compound, symmetry, system, method, remark, result, measured
Fe2YbO4, C2/m, -, DFT (PBEsol), 4f moments left out, largest single-site spin moment (m_max) 3.513 Bohr magnetons, -
Th3P4-type La3Te4, -, "ε_[110] = -1%, uniaxial", DFT (PBEsol), -, V/N 30.7 Å3/atom, unstrained La3Te4 (I-43d): volume 31.88 Å³/atom (diffraction)
InZn2La, Fm-3m, -, PET-OMat-S (machine-learned potential), -, frequency of the lowest Γ-point optical mode (negative values denote imaginary frequencies) 101.3 1/cm, -
MnCaPH, P6_3mc, keeping the CaZnPH lattice, r2SCAN meta-GGA, -, DOS near EF (about ±0.2 eV) 0.256 states/eV per atom; spin polarization near the Fermi level -64.10 %; largest single-site spin moment (m_max) 3.297 Bohr magnetons, -
SnAsS3, R-3, keeping the SnPS3 lattice, DFT-LDA, -, effective mass of electrons 0.37 m₀, -
WReTe4, P-3m1, -, r²SCAN+rVV10, doubtful, V/N 26.0 Å3/atom, -
IrNi3Cu4, Cmm2, -, r2SCAN meta-GGA, -, DOS near EF (about ±0.2 eV) 0.780 states/eV per atom; spin polarization near the Fermi level -48.18 %; G_Hill 74.97 GPa; Young's modulus (Voigt–Reuss–Hill average) 200.0 GPa; largest single-site spin moment (m_max) 0.620 Bohr magnetons; Poisson's ratio νH in the Hill approximation 0.334, -
AlPtW6, Pm-3, -, MACE-MPA-0 (machine-learned potential), -, E_form -0.05 eV per atom, -
Au4NbCd3, P4/mmm, keeping the Mg3NbAu4 lattice, HSE06 hybrid DFT, -, bulk elastic modulus 146 GPa, -
BiAgSb2Te4, Pmmm, -, r2SCAN meta-GGA, doubtful, DOS near EF (about ±0.4 eV) 0.467 states/eV per atom, -
SnTiSSe3, Cm, -, r²SCAN+rVV10, -, V/N 23.8 Å3/atom, -
Pb2SeTe, P4/mmm, -, DFT (PBEsol), -, ΔE relative to the Imma configuration 13.87 meV/atom, -
C8H10N2, P2_1/c, -, TASK, -, hole conductivity effective mass (directional harmonic mean) 1.755 m₀, -
Cu3NbTi4, P4/mmm, -, r2SCAN meta-GGA, -, DOS near EF (about ±0.2 eV) 0.947 states/eV per atom; spin polarization near the Fermi level 4.67 %; largest single-site spin moment (m_max) 0.796 Bohr magnetons, -
NbTa3C5, Cm, -, MACE-MPA-0 (machine-learned potential), -, bulk elastic modulus 225 GPa, -
Rb2RuF6, P-3m1, on the lattice of Cs2RuF6, mBEEF, -, largest single-site spin moment (m_max) 1.650 Bohr magnetons, -
CmPt2, Fd-3m, "ε_[111] = +0.5%, uniaxial", r2SCAN meta-GGA, -, DOS near EF (about ±0.2 eV) 0.392 states/eV per atom; spin polarization near the Fermi level 21.46 %; largest single-site spin moment (m_max) 6.588 Bohr magnetons, -
NaPbHfNbO6, F-43m, -, SevenNet-l3i5+D3(BJ) (machine-learned potential), without LO-TO splitting, highest Γ-point phonon frequency 877 1/cm, -
MoWTaN3, R3, -, vdW-DF2, -, DOS near EF (about ±0.4 eV) 0.436 states/eV per atom, -
VTiHf2O8, Pmm2, "ε_[010] = -1.6%, uniaxial", PET-OMat-S (machine-learned potential), -, total energy per atom referenced to zero strain 2.509 meV/atom; tension-positive uniaxial stress -3.690 GPa, -
Cu2CdSe4, I41/a, -, HSE06 hybrid DFT, -, calculated electronic band gap 0.00 eV, -
CuAgSe2, P2_1/c, -, LAK, -, DOS near EF (about ±0.2 eV) 0.342 states/eV per atom, -
PdNbTa, P4/nmm, -1.5% biaxial strain parallel to (001), PBEsol+DMFT, -, calculated electronic band gap 0.00 eV, -
ordered Ba0.25Ca0.75Se, Imma, -, HSE06 hybrid DFT, -, mass density 4.090 g/cm3; average nearest-neighbor distance 2.971 Å; lattice constant a 6.175 Å; cell parameter along the b axis 6.184 Å; c 24.39 Å, -